WTiBi2O8 [C2] by GGA-PBE → hole mass (harmonic mean over directions) 0.727 m_e
Mn2Pt3Ni3 [P4mm] by GGA-PBEsol → formation energy -0.19 eV per atom
Al3Co4Si [R3], -0.8% biaxial strain parallel to (0001) by SevenNet-l3i5 (machine-learned potential) → volume 11.8 Å³ per atom
Fe6ZrSi6 [Cmmm] by GGA-PBEsol → density of states within about 0.4 eV of the Fermi level 1.142 states/eV per atom, largest spin moment on one atom 1.273 μB
ZrGeSi4N8 [Pm] by HSEsol → calculated smallest direct gap 3.919 eV
β-tin Ge by SevenNet-l3i5 (machine-learned potential) → shear modulus (Hill average) 13.32 GPa, Young's modulus (Hill average) 37.27 GPa, energy relative to the diamond structure 234.1 meV/atom [experimental value: Ge (Fd-3m): shear modulus 54.5 GPa (isotropic aggregate from single-crystal elastic constants), Young's modulus 128 GPa]
VO2 [I4/mmm], antiferromagnetic order between adjacent (001) planes by GGA-PBEsol → density 1.985 g/cm³, mean distance to the nearest neighbour 1.757 Å [experimental value: VO2 (P21/c): density 4.68 g/cm³]
ordered In0.5Ga0.5AlO3 [R3], uniaxial strain ∥ [11-20]: +1.5% by GGA-PBE → energy relative to the unstrained cell 1.897 meV/atom, uniaxial stress, positive in tension 4.259 GPa
Ta2HfC3 [P-3m1], -1.2% biaxial strain parallel to (0001) by LDA (VWN) → density of states within about 0.2 eV of the Fermi level 0.286 states/eV per atom
ordered Ga0.75Al0.25P0.75As0.25 [Cm], +1.6% biaxial strain parallel to (001) by GFN1-xTB (tight binding) → energy relative to the unstrained cell 3.424 meV/atom, mean in-plane stress, positive in tension 1.504 GPa
Al2In2N3Sb [P3m1] by r²SCAN+D4 → density of states within about 0.2 eV of the Fermi level 0.121 states/eV per atom
TiCrCN [Cm], +3.6% (001) biaxial strain, out-of-plane dimension fixed by GGA-PBEsol → mean distance to the nearest neighbour 2.105 Å, shortest distance from Cr to its first shell of neighbours 2.077 Å, longest distance from Cr to its first shell of neighbours 2.156 Å
Ni7Ge2Si2 [P3m1], at 8 gigapascals by r²SCAN → volume 11.3 Å³ per atom
AlLaMgO4 [I4mm] by GGA-PBE → density 4.885 g/cm³, mean distance to the nearest neighbour 1.892 Å, lattice constant a 3.867 Å, lattice constant c 11.55 Å, mean distance from the Al site to its 5 nearest neighbours 2.208 Å
HTlO2 [Pa-3] by GGA-PBEsol → shear modulus (Hill average) 42.50 GPa, Young's modulus (Hill average) 115.4 GPa, elastic constant C11 186.8 GPa, elastic constant C12 109.5 GPa, elastic constant C44 45.26 GPa, Poisson's ratio (Hill average) 0.358
K2SeBr6 [Fm-3m] by DFT-LDA (remark: doubtful: it includes the strain energy of another functional's geometry) → formation energy -1.21 eV per atom
VWS4 [P-6m2] by WC (remark: doubtful: it includes the strain energy of another functional's geometry) → formation energy -1.10 eV per atom
Ge3Si3N8 [R3], -1.6% biaxial strain in the (0001) plane by DFT-LDA → lattice constant a 9.192 Å, lattice constant c 5.786 Å, density 4.874 g/cm³, mean distance to the nearest neighbour 1.746 Å, shortest distance from Si to its first shell of neighbours 1.717 Å, longest distance from Si to its first shell of neighbours 1.758 Å
cubic SrSnO3 [Pm-3m], -2% uniaxial strain along [111] by GGA-PBE → hole mass (harmonic mean over directions) 1.019 m_e, energy relative to the unstrained cell 3.778 meV/atom, uniaxial stress, positive in tension -4.204 GPa
ordered InAs0.5Sb0.5 [C222], uniaxial strain ∥ [100]: -0.5% by GGA-PBE → calculated band gap 0.00 eV [experimental value: InAs0.5Sb0.5 (alloy, zinc blende, F-43m): band gap 0.11 eV (film, 5 K, magneto-infrared transmission)]
NbTi4CrN6 [P-3m1], uniaxial strain ∥ [0001]: +1% by DFT-LDA → calculated band gap 0.00 eV
ordered W0.75Mo0.25S2 [P-6m2], -4.5% (0001) biaxial strain, out-of-plane dimension fixed by CHGNet 0.3.0+D3(BJ) (machine-learned potential) → energy relative to the unstrained cell 57.36 meV/atom, mean in-plane stress, positive in tension -11.70 GPa
delafossite CuRhO2 [R-3m] by GGA-PBEsol → calculated band gap 0.62 eV [experimental value: band gap 1.9 eV (3-layer polytype, powder, absorption edge in diffuse reflectance)]
SnGeS2Te2 [Pm], at 3 GPa by PBE+D3 → density of states within about 0.2 eV of the Fermi level 0.401 states/eV per atom